| formula | symmetry | system | measured | functional | remark | result |
|---|---|---|---|---|---|---|
| tungsten monocarbide (WC) | No. 216 | - | WC (P-6m2): volume 10.38 Å³/atom (diffraction) | PBE | - | atomic volume 13.0 Å^3/atom |
| ZnHgI$_4$ (zinc mercury iodide) | No. 115 | - | - | LDA | - | atomic volume 35.9 Å^3/atom |
| GeSiO$_4$ | No. 65 | +3% [001]/[010] shear strain | - | HSE06@PBE | - | calculated smallest direct gap 4.614 eV |
| MoSeTe | P-6m2 | - | - | rVV10 | - | lowest optical phonon frequency at Γ (imaginary shown as negative) 23.45 cm-1 |
| LaPdInO$_4$ (lanthanum palladium indium oxide) | No. 107 | P = 16 GPa | - | PBE | - | relative volume change -9.730 % |
| Hf3V2N5 | Immm | - | - | PBEsol | - | atomic volume 10.3 Å^3/atom |
| intermetallic MnFe$_3$ | No. 12 | ε_[001] = +3%, uniaxial | - | PET-OMat-S (machine-learned potential) | doubtful | strain energy per atom 2.904 meV/atom; uniaxial normal stress (compression negative) 2.445 GPa |
| zinc-blende mercury(II) selenide | No. 216 | - | volume 27.98 Å³/atom (diffraction) | vdW-DF-cx | - | atomic volume 29.3 Å^3/atom |
| SrZrGaSb (strontium zirconium gallium antimonide) | No. 38 | ε_[100] = +1%, uniaxial | - | PBE | doubtful | strain energy per atom 0.483 meV/atom |
| Sc$_3$B$_5$N$_8$ | No. 25 | - | - | rev-vdW-DF2 | - | atomic volume 9.9 Å^3/atom |
| PVS$_2$Se$_2$ | No. 156 | - | - | PBE+D3(BJ) | - | magnetization M 0.14 μB per atom |
| Ge$_3$SiO$_8$ | No. 10 | ε_[001] = +1.6%, uniaxial | - | PBE | - | unit-cell edge length a 4.390 Å; cell parameter along the b axis 2.846 Å; lattice constant c 9.002 Å; ρ 5.522 g cm⁻³; mean nearest-neighbour distance 1.856 Å; smallest first-neighbour distance of germanium 1.874 Å |
| intermetallic ZrAg$_5$Sn$_2$ | No. 25 | - | - | PET-OMAD-S (machine-learned potential) | doubtful: it relaxed to a cell whose proportions differ from the given one's by over 8% | bulk modulus B 98 GPa |
| PtSi | F-43m | - | PtSi (MnP type, Pnma): density 12.394 g/cm³ (X-ray density) | PBEsol | - | ρ 9.565 g cm⁻³; mean nearest-neighbour distance 2.326 Å; unit-cell edge length a 5.371 Å; smallest separation between any platinum atom and another atom 2.326 Å |
| Ge$_3$Si$_5$ | No. 156 | ε$_{biax}$ = -0.5% in the (0001) plane | - | Tersoff (force field) | - | strain energy per atom 0.642 meV/atom; mean in-plane stress (negative in compression) -1.012 GPa |
| ScIn$_2$AlN$_4$ (scandium indium aluminum nitride) | No. 111 | - | - | MACE-MPA-0+D3(BJ) (machine-learned potential) | - | atomic volume 13.8 Å^3/atom |
| WSn3O8 | Pmmm | +1% biaxial strain in the (100) plane | - | PBEsol | - | unit-cell edge length a 3.149 Å; cell parameter along the b axis 6.823 Å; lattice constant c 6.924 Å; ρ 7.457 g cm⁻³; mean nearest-neighbour distance 2.038 Å; smallest first-neighbour distance of tungsten 1.940 Å |
| TiHfCSi | No. 31 | ε$_{biax}$ = +2.4% in the (001) plane | - | PBE | - | calculated energy gap 0.00 eV |
| intermetallic RuNiAl$_4$ | No. 139 | ε$_{biax}$ = -0.5% in the (001) plane | - | PBEsol | - | atomic volume 15.7 Å^3/atom |
| Hg$_4$S$_3$Te | No. 121 | (001) plane strained biaxially by +2.4%, remaining dimensions unchanged | - | Stillinger-Weber (force field) | - | strain energy per atom 12.29 meV/atom; mean in-plane stress (negative in compression) 2.906 GPa |
| intermetallic Pt$_2$NiZn | No. 12 | constrained to the Pt$_2$NiCd lattice | - | LDA | - | mean density of states in a window of roughly ±0.2 eV centred on E$_F$ 0.973 states/eV per atom; average Fermi velocity 3.408 10⁵ m/s; spin polarization around the Fermi energy -16.70 %; largest local magnetic moment (spin contribution) 0.152 Bohr magnetons |
| sodium bismuth disulfide (NaBiS$_2$) | No. 166 | ε$_{biax}$ = +1.6% in the (0001) plane | - | PET-MAD-S 1.6 (machine-learned potential) | - | strain energy per atom 3.500 meV/atom; mean in-plane stress (negative in compression) 1.433 GPa |
| Na2CaOF2 | P4/mmm | +0.5% biaxial strain in the (001) plane | - | PBEsol | - | relative change in the (001) interplanar spacing -0.169 % |
| GeSi$_2$O$_6$ | No. 21 | P = 3 GPa | - | PBE | - | atomic volume 14.5 Å^3/atom |